Calculated properties

We ran rev-vdW-DF2 on orthorhombic TiNbSi4 in F222 (remark: doubtful: it includes the strain energy of another functional's geometry) and found that its formation energy is -0.55 eV/atom.

When the (10-10) surface of Co2Ga2Ge in P-3m1 (13.7 Å film) is calculated with MACE-MPA-0 (machine-learned potential), the specific surface energy is 1.67 J m⁻².

We ran MACE-MPA-0 (machine-learned potential) on monoclinic SrY3Au4Al4 in Pm and found that its bulk modulus K is 70 GPa.

When orthorhombic PdCu3Ag5 in Imm2 is calculated with PBEsol, the V/N is 14.7 Å3/atom.

When a neutral Ta vacancy (site 3 of 3) in Ta6Nb2CN3 in P2/m (24-atom cell, from the pure elements) is calculated with r2SCAN+D3(BJ)-ATM, the formation energy E_f is 2.71 eV.

We ran SG4 on Pt at the Au position (PtAu) in tetragonal AuCu2In in I-4m2 (1/9 substitution) and found that its average DOS within approximately ±0.4 eV of the Fermi level is 0.309 states/eV per atom.

When monoclinic FrAg2CuTe2 in C2/m is calculated with PBEsol, the electron band mass is 0.35 m_0.

When orthorhombic Mg3IrCu in Cmcm is calculated with r2SCAN, the formation energy is -0.22 eV/atom.

When the (110) surface of Hf4TiN5 in I4/m (10.0 Å film) is calculated with r2SCAN, the average DOS within approximately ±0.2 eV of the Fermi level is 0.398 states/eV per atom.

We ran HSE06 on La at the Mg position (LaMg) in rhombohedral MgCd3Zn2O6 in R3 (1/4 substitution) and found that its calculated largest energy gap near the Fermi level is 1.721 eV and its calculated energy of the lowest unoccupied state relative to the highest occupied state is 0.000 eV.

We ran r2SCAN+D3(BJ) on a neutral S vacancy (site 5 of 9) in Hf4ZrS9Te in P3m1 (45-atom cell, from the pure elements) and found that its formation energy E_f is 4.59 eV.

We ran SevenNet-l3i5 (machine-learned potential) on a neutral Pd vacancy defect (VPd) in tetragonal Ba2Sr2Pd in P4/mmm (30-atom cell, chemical potentials of the pure elements) and found that its formation energy E_f is 0.55 eV.

We ran HSE06 on a (100)-oriented film of RbCaSb (t ≈ 11 Å, outermost Ca atoms replaced with Ba) and found that its calculated energy band gap is 1.13 eV.

We ran rVV10 on a 2D sheet of trigonal CoSeS in P3m1 (layer number N = 1) (remark: doubtful) and found that its workfunction is 5.42 eV.

When In at the Cu position (InCu) in tetragonal Cu2HgSnTe4 in I-42m (1/8 substitution) is calculated with r2SCAN+rVV10, the ΔE_sub is 0.53 eV.

Experiment gives CeOCl (P4/nmm) a volume of 19.08 Å³/atom (diffraction). We ran MACE-MPA-0 (machine-learned potential) on PbFCl-type CeOCl in P4/nmm and found that its V/N is 18.8 Å3/atom.

We ran HSE12s on trigonal RbCrVCl6(11-20) surface in P312 (film 12.4 angstroms in thickness) (remark: doubtful: the result may owe much to the strain of another method's geometry) and found that its maximum local spin moment is 3.492 μ_B.

When trigonal Pb2SnSe2Te in P-3m1 is calculated with r2SCAN, the unit-cell edge length a is 4.415 Å and the unit-cell edge length c is 10.83 Å.

When Sb at the Si position (SbSi) in trigonal La3CuAl3Si2 in P31m (1/6 substitution) is calculated with r2SCAN, the ΔE_sub is -0.61 eV.

When tetragonal RbMgAgTe2(100) surface in I-4m2 (film 6.7 angstroms in thickness) is calculated with LDA, the conduction band minimum below the vacuum level is 3.34 eV.

We ran PET-MAD-S 1.6 (machine-learned potential) on tetragonal TaAuAg(110) surface in P4/nmm (film 8.1 angstroms in thickness) and found that its specific surface energy is 1.70 J m⁻².

When tetragonal CdHgS2(100) surface in P-4m2 (film 18.6 angstroms in thickness) is calculated with HSE06, the specific surface energy is 0.31 J m⁻².

When In substituting for Sc in Sc2MnS4 in I41/amd (1 in 8) is calculated with PBEsol (remark: not the ground state), the ΔE_sub is 3.64 eV.

We ran r2SCAN on orthorhombic Sc4CSe3 in Cmmm and found that its Debye temperature (elastic) is 467.6 K.